SrZnOSe [P6$_3$mc]
functional: DFT (r2SCAN)
total magnetic moment per atom: 0.00 μ_B/atom

CsLaGeTe4 [P21]
functional: r2SCAN+rVV10
maximum eigenvalue of the hole effective-mass tensor: 5.68 mₑ
hole DOS mass: 1.22 mₑ
VB1–VB2 splitting at the VBM: 0.14 eV
minimum energy spacing between the highest and second-highest valence bands near the band edge: 0.05 eV

4H-CdI2 [P63mc]
functional: HSE06+D3
V/N: 34.2 Å³/atom
experiment: CdI2 (P3m1): volume = 35.47 Å³/atom (diffraction)

PdPtSn$_4$ [P4/mmm]
functional: DFT (r2SCAN)
crystallographic density D$_x$: 9.49 g/cm^3
energy above the lowest-energy combination of other phases: 3 meV per atom
cohesive energy of the solid: 4.19 eV per atom
Fermi-level density of states: 0.30 per eV per atom

Zr4Nb5WAl2 [Amm2]
functional: DFT (r2SCAN)
ΔH$_f$: -0.15 eV per atom

Li$_2$IrCu [Pmmm]
functional: DFT (r2SCAN)
theoretical band gap E$_g$: 0.00 eV

Zn$_2$PI [I$\bar{4}$2d]
functional: r2SCAN+rVV10
crystallographic density D$_x$: 4.75 g/cm^3
energy above the lowest-energy combination of other phases: -7 meV per atom
cohesive energy of the solid: 2.52 eV per atom

AgHgAuS$_2$ [C2/c]
functional: DFT (r2SCAN)
maximum zone-center phonon frequency without the nonanalytic correction: 366 cm-1

β-thorium tetrachloride
functional: DFT (r2SCAN)
V/N: 27.7 Å³/atom
experiment: volume = 26.98 Å³/atom (diffraction)

Ba5Zr5Ge2S19 [P21/m]
functional: r2SCAN+rVV10
static dielectric constant κ: 46.1

In$_3$AlSe$_5$S [Pm]
functional: G0W0@r2SCAN
smallest direct quasiparticle gap from G0W0 on top of r2SCAN: 1.67 eV
energy difference between the lowest direct and fundamental quasiparticle gaps (G₀W₀, r²SCAN starting point): 0.05 eV

Na$_4$CdP$_2$ [R$\bar{3}$m]
functional: hybrid DFT (HSE06)
theoretical smallest direct band-gap energy E$_g$,dir: 1.62 eV